DFT results

Calculations on TiWN2 [P3m1, trigonal] with PBE yield an average DOS within approximately ±0.2 eV of the Fermi level of 0.219 states/eV per atom and an average Fermi velocity of 2.546 10⁵ m/s. With revTPSS, we obtain for CSi5 [P3m1] an average DOS within approximately ±0.2 eV of the Fermi level of 0.125 states/eV per atom. Calculations on LaAgPbSb [P4/nmm, tetragonal] ((110)-plane biaxial strain: +1.5%) with PBE yield an average DOS within approximately ±0.2 eV of the Fermi level of 0.610 states/eV per atom, a strain energy of 3.425 meV atom⁻¹ and a mean in-plane normal stress in the tension-positive convention of 1.292 GPa. Calculations on a 2D slab of TaSe2 (tantalum diselenide) with PBE yield an average DOS within approximately ±0.2 eV of the Fermi level of 0.811 states/eV per atom. With r2SCAN+rVV10, we obtain for Ta3Si5 [P4/mmm, tetragonal] an average DOS within approximately ±0.2 eV of the Fermi level of 0.735 states/eV per atom. With PBE+D3(BJ), we obtain for WZrS4 [P-6m2, hexagonal] (lattice fixed to that of WMoS4) (remark: doubtful) an average DOS within approximately ±0.2 eV of the Fermi level of 0.188 states/eV per atom. With SCAN, we obtain for Mo6AlGe [Pm-3, cubic] an average DOS within approximately ±0.2 eV of the Fermi level of 0.510 states/eV per atom. Calculations on MnP-type PtGe [Pnma] with LDA yield an average DOS within approximately ±0.2 eV of the Fermi level of 0.245 states/eV per atom. Calculations on ZrN (zirconium nitride) [P63/mmc, hexagonal] (+1% [0001] uniaxial strain) with rev-vdW-DF2 yield an average DOS within approximately ±0.2 eV of the Fermi level of 0.282 states/eV per atom, a strain energy of 1.885 meV atom⁻¹ and a uniaxial normal stress (compression negative) of 4.636 GPa. Calculations on ZrCrN2 [P4/mmm, tetragonal] (+2.25% (001) biaxial strain, out-of-plane dimension fixed) with r2SCAN yield an average DOS within approximately ±0.2 eV of the Fermi level of 0.356 states/eV per atom, an average Fermi velocity of 5.446 10⁵ m/s, a spin polarization P close to the Fermi level of 49.04 %, a maximum spin magnetic moment on a single atom of 3.235 μB, a strain energy of 17.64 meV atom⁻¹ and a mean in-plane normal stress in the tension-positive convention of 10.91 GPa. With LDA, we obtain for NbSi2 (niobium disilicide) [I4/mmm, tetragonal] (lattice fixed to that of MoSi2) an average DOS within approximately ±0.2 eV of the Fermi level of 0.319 states/eV per atom and an average Fermi velocity of 6.855 10⁵ m/s. With PBE, we obtain for Nb2Ti2CN3 [Cmmm, orthorhombic] (-1.5% [001] uniaxial strain) an average DOS within approximately ±0.2 eV of the Fermi level of 0.400 states/eV per atom, a strain energy of 2.939 meV atom⁻¹ and a uniaxial normal stress (compression negative) of -5.889 GPa. Calculations on WVS4 [P-6m2, hexagonal] ((10-10)-plane biaxial strain: +3%) with LDA yield an average DOS within approximately ±0.2 eV of the Fermi level of 0.506 states/eV per atom, a spin polarization P close to the Fermi level of -7.50 % and a maximum spin magnetic moment on a single atom of 0.155 μB. Calculations on face-centered cubic cobalt ((001)-plane biaxial strain: -1.2%) with r2SCAN yield an average DOS within approximately ±0.2 eV of the Fermi level of 0.655 states/eV per atom, an average Fermi velocity of 5.358 10⁵ m/s, a spin polarization P close to the Fermi level of -61.80 %, a maximum spin magnetic moment on a single atom of 1.894 μB, a strain energy of 3.111 meV atom⁻¹ and a mean in-plane normal stress in the tension-positive convention of -3.414 GPa. In the lab, Co (cubic close-packed (fcc), nanocrystalline, Fm-3m) shows an ordered moment of 1.8 μB (film, 21.6 nm, for Co, 300 K, SQUID magnetometry). Calculations on Mn2AlSb [P21, monoclinic] ((100)-plane biaxial strain: +1.6%) with PBE yield an average DOS within approximately ±0.2 eV of the Fermi level of 0.555 states/eV per atom, a spin polarization P close to the Fermi level of -32.66 %, a maximum spin magnetic moment on a single atom of 2.416 μB, a strain energy of 4.722 meV atom⁻¹ and a mean in-plane normal stress in the tension-positive convention of 2.886 GPa. Calculations on Cr2OTeI2 [Pmm2] with TPSS yield an average DOS within approximately ±0.2 eV of the Fermi level of 0.482 states/eV per atom, a spin polarization P close to the Fermi level of 87.12 % and a maximum spin magnetic moment on a single atom of 3.355 μB. Calculations on RuGa [Pm-3m, cubic] (lattice fixed to that of RuSi) with PBEsol yield an average DOS within approximately ±0.2 eV of the Fermi level of 0.778 states/eV per atom, an average Fermi velocity of 5.344 10⁵ m/s, a GH of 138.8 GPa, a Young's modulus E in the Hill approximation of 365.5 GPa, a single-crystal elastic constant C11 of 462.6 GPa and a single-crystal elastic constant C12 of 266.3 GPa. With LDA, we obtain for NaAu2Ni2P4 [P-3m1, trigonal] (remark: doubtful) an average DOS within approximately ±0.2 eV of the Fermi level of 0.492 states/eV per atom. Calculations on K2Cu2Cl3Br3 [Cm, monoclinic] with PBEsol yield an average DOS within approximately ±0.2 eV of the Fermi level of 0.574 states/eV per atom. With r2SCAN, we obtain for Nb4WSi5 [R-3m, rhombohedral] (lattice fixed to that of Hf4WSi5) an average DOS within approximately ±0.2 eV of the Fermi level of 0.658 states/eV per atom. With LDA, we obtain for CaPb2Bi2 [P-3m1, trigonal] an average DOS within approximately ±0.2 eV of the Fermi level of 0.431 states/eV per atom. Calculations on HfSi3C2Ge2 [P3m1, trigonal] with PBE yield an average DOS within approximately ±0.2 eV of the Fermi level of 0.336 states/eV per atom. With SCAN, we obtain for Sn2Si [Imma] (+0.5% uniaxial strain along [010]) an average DOS within approximately ±0.2 eV of the Fermi level of 0.068 states/eV per atom. Calculations on Mg6ZnSn [P4/mmm] (on the lattice of Mg6HgSn) with LDA yield an average DOS within approximately ±0.2 eV of the Fermi level of 0.404 states/eV per atom.